Computed values

MgHgSn2As4 in I-4; r2SCAN+rVV10; V/N 27.7 A^3/atom
V₂IrB₂ in Pnnm; DFT-r2SCAN; V/N 10.1 A^3/atom
BeTe in F-43m; r2SCAN+rVV10; V/N 22.4 A^3/atom
CsLiZnO₂ in I4̄m2; DFT-r2SCAN; V/N 15.2 A^3/atom
corundum-type In₂O₃ in R3̄c; DFT-r2SCAN; V/N 12.8 A^3/atom [experimental value: volume 12.61 Å³/atom (diffraction)]
Zn₂Co₃O₈ in P6₃mc; DFT-r2SCAN; V/N 9.8 A^3/atom
Ti₃Ni₄As₄ in Immm; DFT-r2SCAN; V/N 13.8 A^3/atom
Fe23O25 in P-1; r2SCAN+U; V/N 10.3 A^3/atom
ReTc3 in P63/mmc; DFT-r2SCAN; V/N 14.3 A^3/atom
LiAlTe₂ in I4̄2d; r2SCAN+rVV10; V/N 29.7 A^3/atom
RbScO2 in P63/mmc; DFT-r2SCAN; V/N 14.6 A^3/atom [experimental value: volume 14.63 Å³/atom (diffraction)]
K₂CeTe₃O₁₂ in R3̄m; DFT-r2SCAN; V/N 16.2 A^3/atom
NiTaO₄ in Cmmm; DFT-r2SCAN; V/N 10.7 A^3/atom
NdVO3 in P21/m; r2SCAN+U; V/N 11.9 A^3/atom [experimental value: NdVO3 (Pm-3m): volume 11.77 Å³/atom (diffraction)]
Zr₂S in Pnnm; DFT-PBEsol; V/N 18.0 A^3/atom
Mn5Si3-type Zr5Si3 in P63/mcm; DFT-r2SCAN; V/N 19.3 A^3/atom [experimental value: volume 18.71 Å³/atom (diffraction)]
BaSrFe4O8 in P-31m; r2SCAN+U; V/N 14.9 A^3/atom [experimental value: volume 14.83 Å³/atom (diffraction)]
NiF₃ in R3̄; r2SCAN+U; V/N 10.7 A^3/atom
LaCo₃CuC in P6/mmm; DFT-r2SCAN; V/N 12.6 A^3/atom
CaFe2O4-type NaMn₂O₄; DFT-r2SCAN; V/N 10.0 A^3/atom
BiAlTeO₆ in P312; DFT-r2SCAN; V/N 12.4 A^3/atom
NaGeSbO5 in C2/c; r2SCAN+rVV10; V/N 12.2 A^3/atom [experimental value: volume 12.21 Å³/atom (diffraction)]
ordered AgInSe₀.₅S₁.₅ in C2; r2SCAN+rVV10; V/N 25.0 A^3/atom
Ta2BeSi in P21/m; DFT-r2SCAN; V/N 13.9 A^3/atom